Calculated properties

We ran SevenNet-l3i5 (machine-learned potential) on orthorhombic PtCo2Si6 (space group Immm) (remark: without LO-TO splitting) and found that its highest Γ-point phonon frequency is 370 1/cm.
We ran PBEsol on L12 TaCo3 (space group Pm-3m) (at 5 gigapascals) and found that its average volume per atom is 11.3 A^3/atom. Experiment gives TaCo3 (Pm-3m) at ambient pressure a volume of 12.36 Å³/atom (diffraction).
When monoclinic Y2GeSiO7 (space group Cm) (-0.75% axial strain in the [001] direction) is calculated with PBE, the lattice constant a is 6.994 angstrom, the unit-cell edge length b is 9.180 angstrom, the c is 4.857 angstrom, the mass density is 4.255 g cm⁻³, the ⟨dNN⟩ is 1.795 angstrom and the shortest Si–X distance (X in the first shell) is 1.645 angstrom.
We ran PBEsol on tetragonal ThNi2Ge2 (space group P4/nmm) and found that its DOS within ~0.2 eV of EF is 0.480 states/eV per atom.
When orthorhombic Ag2NiGeO4 (space group Pmm2) is calculated with vdW-DF2, the net magnetization is 0.12 μB/atom.
When orthorhombic NbZrV2Si4 (space group Pmm2) is calculated with PBE (remark: doubtful: it includes the strain energy of another functional's geometry), the formation energy is -0.35 eV/atom.
We ran r²SCAN on InFeO3 (space group R-3c) and found that its DOS within ~0.2 eV of EF is 0.331 states/eV per atom, its spin polarization ratio near the Fermi energy is -29.08 % and its largest local spin magnetic moment μ_spin is 3.915 Bohr magnetons.
We ran PBEsol on orthorhombic GeSiO4 (space group P21212) (+2.4% (100) biaxial strain) and found that its average volume per atom is 8.7 A^3/atom.
We ran SevenNet-l3i5 (machine-learned potential) on CuIn2Sn2 (space group C2/c) and found that its GH is 8.03 GPa, its Hill Young's modulus EH is 22.85 GPa, its polycrystalline Poisson's ratio ν (Hill average) is 0.422, its polycrystalline longitudinal elastic wave velocity vl is 2.873 km/s, its polycrystalline transverse sound velocity is 1.053 km/s and its elastic Debye temperature θD is 122.9 K.
We ran PBE on trigonal CrCdSTe (space group P3m1) and found that its DOS within ~0.2 eV of EF is 0.554 states/eV per atom, its mean Fermi velocity ⟨vF⟩ is 3.461 10⁵ m/s, its spin polarization ratio near the Fermi energy is 0.66 % and its largest local spin magnetic moment μ_spin is 2.989 Bohr magnetons.
When rhombohedral TaHfC2 (space group R-3m) is calculated with optB88-vdW, the formation energy is -0.94 eV/atom.
When rock salt YBi is calculated with PBEsol, the average volume per atom is 30.3 A^3/atom.
We ran LAK on tetragonal In3Al2Sb5 (space group I-4m2) and found that its calculated band-gap energy is 0.54 eV.
When orthorhombic AuSn8Sb (space group C222) is calculated with PET-OMAD-S (machine-learned potential), the average volume per atom is 26.6 A^3/atom.
When a sheet of As2Sb2STe5 is calculated with PBE, the formation energy is -0.03 eV/atom.
We ran PBEsol on Ru2IrNi2Al5 (space group P4mm) (+1.5% biaxial strain in the (001) plane) and found that its DOS within ~0.2 eV of EF is 0.458 states/eV per atom, its E_strain is 6.143 meV per atom and its direction-averaged in-plane stress σip (positive for tension) is 5.262 GPa.
We ran PBEsol on rhombohedral Pt3NiAl4 (space group R3) (+2.4% biaxial strain parallel to (0001), zero out-of-plane strain) and found that its E_strain is 20.64 meV per atom and its direction-averaged in-plane stress σip (positive for tension) is 9.359 GPa.
When rhombohedral Ti2CN (space group R-3m) is calculated with PBE, the average volume per atom is 9.9 A^3/atom.
When defect chalcopyrite CdGa2S4 (space group I-4) is calculated with r²SCAN, the bulk elastic modulus is 43 GPa.
When tetragonal Ag2HgI4 is calculated with PET-OMat-S (machine-learned potential), the average volume per atom is 40.1 A^3/atom. Experimentally, Ag2HgI4 (I-4) has a volume of 36.01 Å³/atom (diffraction).
When orthorhombic RbPbI2Br (space group Pmmm) (at 3 gigapascals) is calculated with revTPSS, the calculated band-gap energy is 1.83 eV.
We ran PBE on hexagonal TaSiC2 (space group P63mc) and found that its mass density is 7.742 g cm⁻³, its ⟨dNN⟩ is 1.973 angstrom, its lattice constant a is 3.229 angstrom and its average distance from the Ta site to its 4 nearest neighbors is 2.089 angstrom.
We ran PET-MAD-S 1.6 (machine-learned potential) on trigonal Sc2InN3 (space group P-3m1) (+1.2% (0001) biaxial strain) and found that its lowest zone-center optical phonon frequency (negative if imaginary) is 130.8 1/cm.
When cubic perovskite CaMoO3 (space group Pm-3m) (at 6 GPa) is calculated with PBEsol, the lowest zone-center optical phonon frequency (negative if imaginary) is 38.64 1/cm.